Compound; Space group; System; measured; Theory; Result
rhombohedral O12 S3 Sn2; R-3; -3% biaxial strain in the (0001) plane; -; rev-vdW-DF2; "unit cell dimension a 8.258 Å; lattice parameter c 25.03 Å; theoretical density 3.542 g/cm3; mean nearest-neighbour distance 1.572 Å; shortest center-to-vertex distance in the S coordination polyhedron 1.456 Å; d_max from S to its first coordination shell 1.528 Å"
B1 MgSe; -; -1.2% biaxial strain in the (111) plane; "unstrained MgSe (NaCl type, Fm-3m): a = 5.451 Å; unstrained MgSe (rock salt, Fm-3m): density = 4.21 g/cm³"; GGA-PBEsol; "unit cell dimension a 5.417 Å; theoretical density 4.316 g/cm3; mean nearest-neighbour distance 2.709 Å; shortest center-to-vertex distance in the Se coordination polyhedron 2.709 Å; d_max from Se to its first coordination shell 2.709 Å; lattice strain perpendicular to the (111) planes 0.718 %"
rhombohedral Cl1 Cu3 S3 Te1; R3m; +2% biaxial strain in the (0001) plane; unstrained Cl1 Cu3 S3 Te1 (R3m): a = 7.35, c = 10.387 Å (diffraction); GGA-PBEsol; "unit cell dimension a 7.425 Å; lattice parameter c 9.992 Å; theoretical density 4.698 g/cm3; mean nearest-neighbour distance 2.305 Å; shortest center-to-vertex distance in the Cl coordination polyhedron 2.446 Å; d_max from Cl to its first coordination shell 2.446 Å"
monoclinic As2 Ga1 In1; Cm; -3% biaxial strain in the (001) plane; -; GGA-PBEsol; "unit cell dimension a 17.52 Å; b-axis lattice constant 4.027 Å; lattice parameter c 8.502 Å; theoretical density 5.701 g/cm3; mean nearest-neighbour distance 2.468 Å; shortest center-to-vertex distance in the In coordination polyhedron 2.560 Å"
tetragonal Co1 Fe1 Ni1; I4mm; -; -; GGA-PBE; "unit cell dimension a 2.490 Å; lattice parameter c 10.83 Å; theoretical density 8.585 g/cm3; mean nearest-neighbour distance 2.486 Å; shortest center-to-vertex distance in the Fe coordination polyhedron 2.490 Å; d_max from Fe to its first coordination shell 2.544 Å"
tetragonal Cu1 La2 Pd1 Sb4; P-4m2; +1.5% biaxial strain in the (001) plane; -; GGA-PBEsol; "unit cell dimension a 4.483 Å; lattice parameter c 9.840 Å; theoretical density 7.851 g/cm3; mean nearest-neighbour distance 2.948 Å; shortest center-to-vertex distance in the Cu coordination polyhedron 2.673 Å; d_max from Cu to its first coordination shell 2.673 Å"
hexagonal Ru3 Si2 Y1; P6/mmm; -1.5% biaxial strain in the (11-20) plane; -; GGA-PBEsol; "unit cell dimension a 5.448 Å; lattice parameter c 3.559 Å; theoretical density 8.021 g/cm3; mean nearest-neighbour distance 2.501 Å; shortest center-to-vertex distance in the Y coordination polyhedron 3.113 Å; d_max from Y to its first coordination shell 3.559 Å"
trigonal As2 Ga1 Y1; P3m1; at 4 GPa; -; GGA-PBE; "unit cell dimension a 4.163 Å; lattice parameter c 7.228 Å; theoretical density 4.722 g/cm3; mean nearest-neighbour distance 2.527 Å; average distance from the Y site to its 4 nearest neighbors 2.714 Å"
cubic Hg1 P4 Pb3 V1; P-43m; at 4 GPa; -; GGA-PBEsol; "unit cell dimension a 6.083 Å; theoretical density 7.357 g/cm3; mean nearest-neighbour distance 2.499 Å; shortest center-to-vertex distance in the V coordination polyhedron 2.206 Å; d_max from V to its first coordination shell 2.206 Å; volume change -6.223 %"
Y2Sc3In2N7; R3m; -0.5% biaxial strain in the (0001) plane; -; GGA-PBEsol; "unit cell dimension a 3.281 Å; lattice parameter c 55.72 Å; theoretical density 6.142 g/cm3; mean nearest-neighbour distance 2.288 Å; shortest center-to-vertex distance in the In coordination polyhedron 2.319 Å; d_max from In to its first coordination shell 2.335 Å"
PdAuAg6; P4/mmm; -; -; r²SCAN; "unit cell dimension a 4.081 Å; lattice parameter c 8.156 Å; theoretical density 11.62 g/cm3; mean nearest-neighbour distance 2.868 Å; shortest center-to-vertex distance in the Pd coordination polyhedron 2.862 Å; d_max from Pd to its first coordination shell 2.886 Å"
monoclinic Ge3 O8 Sn5; Cm; at 1 GPa; -; rev-vdW-DF2; "unit cell dimension a 4.899 Å; b-axis lattice constant 4.605 Å; lattice parameter c 23.04 Å; theoretical density 6.001 g/cm3; mean nearest-neighbour distance 2.067 Å; shortest center-to-vertex distance in the O coordination polyhedron 1.934 Å"
trigonal B2 C2 Hg1 Li1; P-3m1; at 2 GPa; -; PBE+D3(BJ); "unit cell dimension a 2.747 Å; lattice parameter c 9.181 Å; theoretical density 7.006 g/cm3; mean nearest-neighbour distance 1.900 Å; shortest center-to-vertex distance in the Hg coordination polyhedron 2.747 Å; d_max from Hg to its first coordination shell 2.747 Å"
rhombohedral C1 N1 Nb1 Ta1; R3m; -; -; LDA; "unit cell dimension a 3.111 Å; lattice parameter c 15.29 Å; theoretical density 11.65 g/cm3; mean nearest-neighbour distance 2.171 Å"
trigonal Mo5 N8 W3; P3m1; -; -; GGA-PBE; "unit cell dimension a 5.746 Å; lattice parameter c 5.693 Å; theoretical density 11.66 g/cm3; mean nearest-neighbour distance 2.160 Å; shortest center-to-vertex distance in the N coordination polyhedron 2.144 Å; d_max from N to its first coordination shell 2.250 Å"
In4GaPSb4; Cm; -; -; GGA-PBE; "unit cell dimension a 15.04 Å; b-axis lattice constant 4.539 Å; lattice parameter c 11.10 Å; theoretical density 5.289 g/cm3; mean nearest-neighbour distance 2.688 Å; angle between the a and c axes of the conventional cell 119.8 degrees"
orthorhombic Co2 Fe4 Ni1 Pt1; Amm2; -3.6% uniaxial strain along [100]; -; GGA-PBEsol; "unit cell dimension a 2.609 Å; b-axis lattice constant 5.686 Å; lattice parameter c 12.31 Å; theoretical density 10.82 g/cm3; mean nearest-neighbour distance 2.416 Å; shortest center-to-vertex distance in the Co coordination polyhedron 2.380 Å"
W; Im-3m; -; a = 3.165 Å (α, bcc, 298 K), density = 19.3 g/cm³ (cubic); GGA-PBEsol; "unit cell dimension a 3.153 Å; theoretical density 19.48 g/cm3; mean nearest-neighbour distance 2.730 Å"
Ga3AlN3Sb; P3m1; +2% biaxial strain in the (0001) plane; -; rev-vdW-DF2; "unit cell dimension a 3.230 Å; lattice parameter c 13.88 Å; theoretical density 5.296 g/cm3; mean nearest-neighbour distance 2.053 Å; shortest center-to-vertex distance in the Al coordination polyhedron 1.901 Å; d_max from Al to its first coordination shell 1.945 Å"
tetragonal H1 Li1 O1; P4/nmm; -1% biaxial strain in the (001) plane; "unstrained H1 Li1 O1 (P4/nmm): density = 1.45 g/cm³ (298 K); unstrained H1 Li1 O1 (PH4I type (B10), P4/nmm): a = 3.55, c = 4.33 Å"; r2SCAN+D3(BJ); "unit cell dimension a 3.441 Å; lattice parameter c 4.111 Å; theoretical density 1.634 g/cm3; mean nearest-neighbour distance 1.283 Å; shortest center-to-vertex distance in the Li coordination polyhedron 1.924 Å; d_max from Li to its first coordination shell 1.924 Å"
rhombohedral Ge2 N4 Si1; R3m; -0.75% biaxial strain in the (0001) plane; -; GGA-PBE; "unit cell dimension a 5.714 Å; lattice parameter c 14.11 Å; theoretical density 5.727 g/cm3; mean nearest-neighbour distance 1.873 Å; shortest center-to-vertex distance in the Si coordination polyhedron 1.803 Å; d_max from Si to its first coordination shell 1.946 Å"
HfZr2TiO8; Pm; -2.25% biaxial strain in the (100) plane; -; GGA-PBEsol; "unit cell dimension a 5.376 Å; b-axis lattice constant 3.331 Å; lattice parameter c 7.408 Å; theoretical density 6.896 g/cm3; mean nearest-neighbour distance 2.003 Å; shortest center-to-vertex distance in the Ti coordination polyhedron 1.919 Å"
BaHfAl4; F-43m; +2% biaxial strain in the (111) plane; -; GGA-PBE; "unit cell dimension a 8.048 Å; theoretical density 5.404 g/cm3; mean nearest-neighbour distance 2.960 Å; shortest center-to-vertex distance in the Al coordination polyhedron 2.802 Å; d_max from Al to its first coordination shell 2.912 Å; lattice strain perpendicular to the (111) planes -1.669 %"
La3YO6; Cm; -; -; r²SCAN; "unit cell dimension a 13.78 Å; b-axis lattice constant 3.884 Å; lattice parameter c 6.680 Å; theoretical density 6.371 g/cm3; mean nearest-neighbour distance 2.343 Å; angle between the a and c axes of the conventional cell 118.7 degrees"